orthorhombic Y2S2Te [Immm, #71] by HSE06 → cell volume per atom 30.2 Å3/atom
trigonal Sc2C [P-3m1, #164] by PET-OMat-S (machine-learned potential) → cell volume per atom 18.1 Å3/atom
trigonal Mg4Zn4Se7Te [P3m1, #156] by PBEsol → cell volume per atom 25.0 Å3/atom
monoclinic CoPt4Ni3Si4 [Pm, #6], (001) biaxial strain, ε = -3% by r2SCAN → cell volume per atom 12.4 Å3/atom
monoclinic In6S7 [P2_1/m, #11], uniaxially strained by +1.6% along [010] by PET-MAD-S 1.6 (machine-learned potential) → cell volume per atom 23.5 Å3/atom [experimental value: unstrained In6S7 (P21/m): volume = 22.86 Å³/atom (diffraction)]
tetragonal Pt2Si by SCAN+rVV10 → cell volume per atom 14.9 Å3/atom [experimental value: volume = 15.49 Å³/atom (diffraction)]
tetragonal Mg3Y4Ga [P4/mmm, #123] by r2SCAN → cell volume per atom 26.3 Å3/atom
trigonal Nb4Ta3Mo2 [P-3m1, #164], pressure: 6 GPa by HSEsol+SOC → cell volume per atom 16.4 Å3/atom
Ba2Ru2AsPF2 [Imma] by PET-OMAD-S (machine-learned potential) → cell volume per atom 19.6 Å3/atom
tetragonal KAlSiO4 [I-4, #82], (001) biaxial strain, ε = -1.5% by PBEsol → cell volume per atom 15.2 Å3/atom [experimental value: unstrained KAlSiO4 (P63): volume = 14.32 Å³/atom (diffraction)]
Sc3CuO [Cmcm], at 6 GPa by r2SCAN → cell volume per atom 15.4 Å3/atom
rhombohedral Ni4Sn [R-3m, #166] by PBEsol → cell volume per atom 13.0 Å3/atom
tetragonal Ca2CdH6 [I4/mmm, #139] by SCAN+rVV10 → cell volume per atom 11.2 Å3/atom
CdAl2HfO6 [P-6m2] by LDA → cell volume per atom 11.8 Å3/atom
monoclinic Sb3Al2N3P2 [Cm, #8] by PET-OMat-S (machine-learned potential) → cell volume per atom 20.5 Å3/atom
trigonal Ge4Si5C3 [P3m1, #156], (0001) biaxial strain, ε = +1.6% by PBEsol → cell volume per atom 16.2 Å3/atom